DFT results

anisotropic Eliashberg theory in PBEsol gives rock-salt ThN a critical temperature within the anisotropic Migdal–Eliashberg formalism of 1.3 K. Experiment gives ThN (Fm-3m) a superconducting temperature of 3.2 K. r2SCAN0 predicts that HP-clinoenstatite MgSiO₃ has a mean atomic volume of 9.9 Å^3/atom. In the lab, MgSiO3 (Pbca) shows a volume of 10.42 Å³/atom (diffraction). r2SCANh gives monoclinic GaZn₂LiO₄ in Pc a calculated lowest direct bandgap of 3.42 eV, a ρ_calc of 5.05 g/cm3 and a formation energy with respect to competing phases of 2 meV atom⁻¹. r2SCAN+U+rVV10 fit to orders, Monte Carlo gives Mn2VF6 in P42/mnm (transition: Néel) a T_N from exchange constants fitted to spin-configuration energies of 43 K.